DFT results

* K<sub>6</sub>Ni<sub>5</sub>Mn<sub>6</sub>O<sub>21</sub>(O<sub>2</sub>) in P1: r2SCAN+U largest atomic moment 2.66 μB, magnetisation 0.00 T, lead of parallel spins over the best other order -5 meV per magnetic atom
* Sm3Y2CuBi3 in P63/mcm: r²SCAN energy of formation -0.79 eV per atom
* CeCoGa in P-62m: GGA-PBE volume 17.9 Å³ per atom
* rock-salt YSb in Fm-3m: r2SCAN+rVV10 spin polarisation of the current, negative for the minority spin 0.0 %
* FePd<sub>2</sub>O<sub>6</sub> in P2: r2SCAN+U density 6.25 g/cm³, energy above competing phases 102 meV/atom, states at Fermi level 0.12 per eV per atom
* FeOCl in Imm2: r2SCAN+U energy of formation -1.29 eV per atom [experiment: FeOCl (Pmmn): formation enthalpy = -99.1 kcal/mol, or -1.43 eV/atom (298 K)]
* Na2Si2O5 in Ccc2: GGA-PBEsol energy of formation -2.55 eV per atom [experiment: Na2Si2O5 (SOL-A): formation enthalpy = -590.36 kcal/mol (298 K)]
* SmOI in P4/nmm: GGA-PBE density 5.76 g/cm³, energy above competing phases -153 meV/atom
* Cr<sub>3</sub>AlC in Pm-3m, NSP calculation: r²SCAN shear modulus 116 GPa, Young's modulus 300 GPa
* Hf<sub>2</sub>NSe<sub>2</sub> in P-3m1: r2SCAN+rVV10 energy of formation -1.57 eV per atom
* NaMnO<sub>2</sub> in Cmcm: r2SCAN+U+rVV10 largest atomic moment 3.32 μB, magnetisation 0.00 T, lead of parallel spins over the best other order -51 meV per magnetic atom [experiment: NaMnO2 (C2/m): ordered moment = 2.92 μB (for Mn, neutron powder diffraction)]
* Be<sub>3</sub>SiO<sub>5</sub> in Cmc2<sub>1</sub>: r²SCAN density 2.77 g/cm³, energy above competing phases 35 meV/atom, cohesive energy 6.33 eV/atom
* Rb<sub>2</sub>K<sub>2</sub>PdH<sub>4</sub> in I4/mmm: r2SCAN+rVV10 net moment 0.00 μB per atom
* SrFe<sub>2</sub>F<sub>6</sub> in Fddd: r2SCAN+U energy of formation -3.05 eV per atom
* Sr<sub>2</sub>TaVO<sub>6</sub> in C2/m: GGA-PBE density 6.63 g/cm³, energy above competing phases -19 meV/atom, cohesive energy 6.43 eV/atom, states at Fermi level 0.40 per eV per atom
* Na<sub>5</sub>InO<sub>4</sub> in Pmmn: GGA-PBE bulk modulus 49 GPa
* Ga<sub>2</sub>SeS<sub>2</sub> in Imm2, gap: HSE06, wavelength: 589, thickness: 500: r2SCAN+rVV10 with independent particles and HSE06's gap spread of the onset of absorption between polarisations 1.42 eV, absorption coefficient at 589 nm 0.78 per μm, limiting solar efficiency of a film 500 nm thick 14.9 %, electronic permittivity by independent particles 6.06
* K<sub>2</sub>MgCdBr<sub>6</sub> in Pmn2<sub>1</sub>, gap: G0W0, wavelength: 589, thickness: 500: G0W0 from r2SCAN theoretical band gap by G0W0 to which the spectrum is moved 5.68 eV
* Ta2Os4IrSiB2 in P4/mbm: GGA-PBE net moment 0.00 μB per atom
* Ni<sub>2</sub>Ir<sub>3</sub>Cu<sub>5</sub> in P-4: GGA-PBE volume 12.6 Å³ per atom
* KLi<sub>2</sub>P in Pmmn: G0W0 from r2SCAN theoretical excess of the least direct gap over the band gap by G0W0, before the exciton 0.00 eV
* Rb2AcUSe4 in R-3m: GGA-PBE net moment 0.38 μB per atom
* PbSnSeS in Pmc2<sub>1</sub>: r2SCAN+rVV10 net moment 0.00 μB per atom
* Ba<sub>4</sub>Mg<sub>3</sub>(CO<sub>3</sub>)<sub>6</sub>(C<sub>2</sub>O<sub>4</sub>) in C2: PBE0 energy of formation -2.17 eV per atom
* MgPtAu<sub>2</sub>O<sub>4</sub> in P2/m: r²SCAN theoretical band gap 0.05 eV
* NaLi2VO4 in I-42m: HSE06 theoretical least direct gap 5.55 eV
* ThV<sub>2</sub>O<sub>7</sub> in P6<sub>3</sub>/mmc: PBEsol, on the structure from r2SCAN+U, of the electrons alone refractive index in PBEsol 1.823, birefringence in PBEsol 0.039
* Heusler LaAu<sub>2</sub>In in Fm-3m: r²SCAN theoretical band gap 0.00 eV
* BeMnCl<sub>4</sub> in Cmcm, double counting: following, kelvin: 600: PBEsol+DMFT at 600 K, paramagnetic gap of the paramagnet by DMFT 5.0 eV, paramagnet's largest lasting local moment along one axis by DMFT 4.9 μB, largest instantaneous local moment along one axis by DMFT 4.88 μB
* Mn<sub>3</sub>Br<sub>5</sub> in Pm: r2SCAN+U largest atomic moment 4.60 μB, magnetisation 0.26 T, lead of parallel spins over the best other order -103 meV per magnetic atom
* LiClO<sub>3</sub> in P1: HSE06 theoretical least direct gap 5.26 eV
* URhAl in P-62m: r²SCAN volume 18.9 Å³ per atom [experiment: volume = 18.79 Å³/atom (diffraction)]